Ba$_{5}$Cd$_{5}$Zn (space group Amm2) (biaxially strained by +2% in the (001) plane) was studied in HSE06, where its DOS near E$_{F}$ (about ±0.4 eV) equals 0.793 states/eV per atom, its strain energy per atom equals 3.075 meV per atom and its mean in-plane normal stress in the tension-positive convention equals 0.655 GPa.
AgMnS2 (space group R3m) was studied in PBEsol, where its DOS near E$_{F}$ (about ±0.2 eV) equals 0.423 states/eV per atom, its average electron speed at the Fermi level equals 2.790 10⁵ m/s, its near-E$_{F}$ spin polarization equals -48.89 %, its largest atomic spin magnetic moment equals 2.084 Bohr magnetons, its E$_{MCA}$ (positive: easy axis, negative: easy plane) equals -0.064 meV per atom and its MAE density (easy axis if positive) equals -0.640 MJ/m³.
C24H12 (space group P21/c) (at 1 GPa) was studied in LDA, where its calculated electronic band gap equals 2.22 eV. In experiments on C24H12 (P21/c), the optical gap is 2.8 eV (film, 100 nm, electron energy-loss spectroscopy).
BrCs (space group Pm$\bar{3}$m) (keeping the TlBr lattice) was studied in HSE06, where its calculated electronic band gap equals 5.74 eV. Measurements on unstrained BrCs (CsCl type, Pm-3m) find a band gap of 7.3 eV (mostly low-temperature values).